Computed values

| formula | symmetry | case | expt. | functional | result |
|---|---|---|---|---|---|
| Si₂TeSe | Pm, No. 6 | wavelength: 633, thickness: 10 | - | GGA-PBEsol | ⟨σ_abs⟩/V over the 400–700 nm band for a small sphere in H₂O 11.6 μm² per μm³; ⟨σ_abs⟩/V over the 700–1350 nm band for a small sphere in H₂O 1.9 μm² per μm³; avg. imaginary dielectric constant from band-to-band transitions (800–2500 nm) 80.1 |
| 2H-indium monoselenide | P6₃/mmc, No. 194 | - | - | r2SCAN+rVV10 | lattice contribution to the thermal conductivity at room temperature, maximized over direction (Boltzmann equation, r2SCAN functional) 12.07 W/m-K |
| Y₁₂Pd₆Al(532) slab | Im3̄, No. 204 | - | - | r²SCAN | surface energy σ 1.20 J/m² |
| HfAs | P2₁3, No. 198 | - | - | r²SCAN | mass density 11.34 g/cm3; decomposition energy ΔE_d (compound minus competing phases) 191 meV/atom; energy of cohesion 5.58 eV per atom; D(E_F) 0.38 per eV per atom |
| Sr₂Pd₄Tl₃ | Cmce, No. 64 | - | - | r²SCAN | Drude plasma frequency calculated with r2SCAN 3.69 eV; r2SCAN resistivity of a square wire of width 8 nm at room temperature 55.5 μΩ·cm; Ziman resistivity ρ_e-ph at T = 77 K (r²SCAN) 9.76 μΩ·cm; Drude momentum relaxation time at room temperature calculated with r²SCAN 8.3 fs; phonon-limited (1/ρ)(dρ/dT) at room temperature from r2SCAN 0.340 % per K; resistivity anisotropy ρ_max/ρ_min 1.29 |
| Zn₂GaO₂N | Cmc2₁, No. 36 | - | - | r2SCAN with independent particles and HSE06's gap, where absorption reaches 1 per μm | absorption onset (α = 1 μm⁻¹) 2.51 eV |
| CuCrSnS₄ | Imma, No. 74 | - | - | r²SCAN | largest site-resolved magnetic moment 2.76 μB; magnetization 0.00 T; energy of the lowest non-ferromagnetic order relative to the ferromagnetic state -18 meV per magnetic atom |
| CaCeV₂O₈ | I4̄m2, No. 119 | - | - | the Bethe-Salpeter equation (on r2SCAN's bands) | Bethe-Salpeter binding energy E_b of the first singlet exciton 0.905 eV; ΔE_ST 5.6 meV; lowest bright exciton oscillator strength for optimally polarised light 1.1 per nm³; total oscillator strength f_tot of the first bright exciton 0.38 per nm³; E(first non-dark singlet) − E(S_1) 0.000 meV; energy separation from S_1 to the first bright excitonic state 0.000 meV |
| Sr₄Zn₃Ge | Pmm2, No. 25 | - | - | r2SCAN, from the optical spectrum | plasma frequency of the conduction electrons 2.70 eV |
| germanium ditelluride | I4̄2d, No. 122 | - | - | r2SCAN+rVV10 | lattice contribution to the thermal conductivity at room temperature, maximized over direction (Boltzmann equation, r2SCAN functional) 1.77 W/m-K |
| TiSnO₄ | Cmmm, No. 65 | - | - | r2SCAN's bands fitted to HSE06's (with spin-orbit coupling) | HSE06+SOC band gap of the bands used 3.39 eV |
| Sc₂Ti₂O₇ | C2/m, No. 12 | - | - | r2SCANh | net magnetic moment μ 0.00 μB per atom |
| Cu₄Te₅S(100) slab | Pmmn, No. 59 | - | - | r²SCAN | surface energy σ 0.22 J/m² |
| ScRu₂Al(101) slab | P4/mmm, No. 123 | - | - | r²SCAN | E_vac − E_F 3.99 eV |
| Sn₃Se₄ | R3̄m, No. 166 | - | - | r²SCAN | net magnetic moment μ 0.00 μB per atom |
| Ag₄CdGe₂S₇ | Cc, No. 9 | - | - | r2SCAN+rVV10 | mass density 4.88 g/cm3; decomposition energy ΔE_d (compound minus competing phases) 6 meV/atom; energy of cohesion 3.47 eV per atom |
| Bi10Se3 | R-3m | - | - | r2SCAN+rVV10 | G 19 GPa; elastic modulus 50 GPa |
| CsAuO₂ | Cmcm, No. 63 | - | - | HSE06 with spin-orbit coupling | E_inv (HSE06, negative for inverted bands) 3.80 eV; HSE06+SOC band gap 3.35 eV; topological gap (HSE06) 0.00 eV |
| lutetium pyrosilicate | C2/m, No. 12 | - | linear thermal expansion coefficient 5.4 10⁻⁶/K (polycrystal, 295 to 1523 K, dilatometry up to 1250 °C) | r²SCAN | degree of cancellation of the positive thermal expansivity contribution by negative-γ phonon modes at room temperature (r2SCAN meta-GGA) 34 %; mean linear thermal expansion coefficient at room temperature within the full quasi-harmonic approximation (r2SCAN) 2.0 ×10⁻⁶ K⁻¹ |
| Sr₁₀Fe₁₀O₂₉ | Pmmm, No. 47 | - | - | PBEsol+DMFT at 600 K with no U on the anions, paramagnetic, from the conductivity under 0.5 eV | DMFT plasma frequency from the optical conductivity below 0.5 eV 2.00 eV |
| PrBi₃Se₆ | P2₁/m, No. 11 | - | - | r2SCAN+rVV10 | G 17 GPa; elastic modulus 44 GPa |
| LiVSiO₄ | Cmcm, No. 63 | - | - | r2SCAN+U | average volume per atom 9.7 Å3/atom |
| YSbO4 | P-1 | temperature: 300 | - | Boltzmann equation in the hybrid HSE06 | direction-averaged lattice thermal conductivity κ_lat at room temperature from the HSE06 phonon BTE 5.48 W/m-K; smallest eigenvalue of κ_lat (HSE06, phonon BTE, T = 300 K) 4.30 W/m-K; lattice thermal conductivity anisotropy ratio κ_max/κ_min at room temperature (BTE, HSE06) 1.45; average phonon broadening relative to mode frequency at room temperature from the BTE with the HSE06 hybrid functional 1.52 %; HSE06 BTE fraction of phonon thermal conductivity arising from intermode tunneling at room temperature 8.03 % |
| NiAs-type vanadium phosphide(101̄2) slab | - | - | - | r²SCAN | surface energy σ 1.82 J/m² |